[hybrid DFT (HSE06)] SnTiS3Se in Imm2, arsenic atom occupying a selenium lattice site, 1 in every 6 substituted: ΔE_sub = 1.4 eV
[hybrid DFT (HSE06)] Cr4GaCuS8 in F-43m (remark: not the ground state): calculated largest gap near E_F = 0.927 eV, calculated E_LUMO − E_HOMO = 0.927 eV, maximum atom-resolved spin moment = 3.050 μB [experiment: ordered moment = 2.47 μB (for Cr, 2 K, powder neutron diffraction)]
[PBEsol+D3] CaBa2B2S6 in C2/m: electron band mass = 0.75 m0
[HSEsol] CrV4 (10-11) in R-3m, 13.8 Å thick: E_vac − E_F = 3.8 eV
[hybrid DFT (HSE06)] YBa3Sb2O9 in P-3m1, neutral vacant barium site (site 1 of 2), 30 atoms/cell: DOS near E_F (about ±0.4 eV) = 0.000 states/eV per atom
[DFT-PBEsol] B1 plutonium monosulfide, nitrogen atom occupying a sulfur lattice site, 1 in every 16 substituted: lattice parameter a = 5.471 angstrom, average nearest-neighbor distance at the 6-coordinate dopant site = 2.523 angstrom, relative variation of the volume per atom = -1.961 %
[GAM] ScYCTe (11-20) in P63mc, 3.7 Å thick: calculated E_g^dir = 1.542 eV
[SevenNet-0 (machine-learned potential)] RuCo2Ag in P3m1: compression modulus = 215 GPa